Computed values

1. La2Se3 (space group P-3m1): r2SCAN meta-GGA volume per atom 30.4 A^3/atom
2. triclinic In₂AlMgSr₂ (space group P1): r2SCAN meta-GGA volume per atom 28.9 A^3/atom
3. ottemannite Sn₂S₃ (space group Pnma), -1.5% isotropic strain within the (001) plane: r2SCAN+rVV10 volume per atom 23.4 A^3/atom [measured: unstrained Sn2S3 (Pnma): volume 23.28 Å³/atom (diffraction)]
4. Cu, [001] axis strained uniaxially by +2%: MEAM (force field) volume per atom 11.8 A^3/atom [measured: unstrained Cu (Fm-3m): volume 11.79 Å³/atom (293 K, diffraction)]